Task: estimate the GGA-PBEsol result for Ag₄Si (P-42₁c).
Answer: average DOS within approximately ±0.2 eV of the Fermi level 0.093 states/eV per atom, VRH shear modulus G 39.70 GPa, polycrystalline Young's modulus (Hill) 105.3 GPa, C11 135.6 GPa, C12 83.09 GPa and C13 81.21 GPa

Task: estimate the SG4 result for Ca₂MgAu (P4/mmm) (remark: doubtful).
Answer: average DOS within approximately ±0.2 eV of the Fermi level 0.719 states/eV per atom

Q: What does r2SCAN+rVV10 give for the (110) surface of RuPtNi₂Al₂ (P4mm) (3.9 Å film)?
A: The average DOS within approximately ±0.2 eV of the Fermi level is 0.785 states/eV per atom.

Q: What does HSE give for the (010) surface of Ca₆PdAu₅ (Cmmm) (7.5 Å film) (remark: doubtful)?
A: The average DOS within approximately ±0.2 eV of the Fermi level is 0.423 states/eV per atom.

Task: estimate the GGA-PBEsol result for the (10-10) surface of Ca3Pd2In3Ge (P-62m) (13.1 Å film).
Answer: average DOS within approximately ±0.2 eV of the Fermi level 0.403 states/eV per atom

Q: What does GGA-PBEsol give for the (100) surface of Nb₂Ni (I4/mcm) (6.2 Å film)?
A: The average DOS within approximately ±0.2 eV of the Fermi level is 1.473 states/eV per atom.

Q: What does r2SCAN+SOC give for the (100) surface of LaAu₂ZnAl (I-4m2) (6.3 Å film)?
A: The average DOS within approximately ±0.2 eV of the Fermi level is 0.646 states/eV per atom.

Task: estimate the GGA-PBEsol result for the (110) surface of CoNi3 (P4/mmm) (5.2 Å film).
Answer: average DOS within approximately ±0.2 eV of the Fermi level 1.580 states/eV per atom, degree of spin polarisation around E_F -75.71 % and highest spin magnetic moment among all atomic sites 1.894 μ_B

Task: estimate the r²SCAN result for the (10-10) surface of In₆Sn (R-3) (8.1 Å film) (remark: doubtful).
Answer: average DOS within approximately ±0.2 eV of the Fermi level 0.357 states/eV per atom

Task: estimate the HSE result for the (100) surface of ScZr2Fe (Pnma) (9.4 Å film).
Answer: average DOS within approximately ±0.2 eV of the Fermi level 0.734 states/eV per atom

Task: estimate the r²SCAN result for the (110) surface of PtAuAgZn (P4mm) (4.1 Å film) (remark: doubtful).
Answer: average DOS within approximately ±0.2 eV of the Fermi level 0.488 states/eV per atom

Task: estimate the r2SCAN+SOC result for Cu₂SiTe₃ (Imm2).
Answer: average DOS within approximately ±0.2 eV of the Fermi level 0.112 states/eV per atom

Task: estimate the GGA-PBEsol result for the (10-10) surface of LaIrSn (P-62m) (12.9 Å film).
Answer: average DOS within approximately ±0.2 eV of the Fermi level 0.729 states/eV per atom

Task: estimate the GGA-PBEsol result for TbCuSb₂ (P4/nmm).
Answer: average DOS within approximately ±0.2 eV of the Fermi level 1.891 states/eV per atom, degree of spin polarisation around E_F -83.84 % and highest spin magnetic moment among all atomic sites 5.831 μ_B
As measured, it has an ordered moment of 7.8 μB (for Tb, at 1.4 K, by neutron diffraction, on a powder).

Task: estimate the GGA-PBEsol result for the (001) surface of Au5Ag2In3 (C2/c) (5.2 Å film) (remark: doubtful).
Answer: average DOS within approximately ±0.2 eV of the Fermi level 0.425 states/eV per atom

Task: estimate the r²SCAN result for the (001) surface of LaO₃ (Cmcm) (10.4 Å film) (remark: doubtful: the cell's symmetry or starting geometry may have kept it from a lower structure).
Answer: average DOS within approximately ±0.2 eV of the Fermi level 0.638 states/eV per atom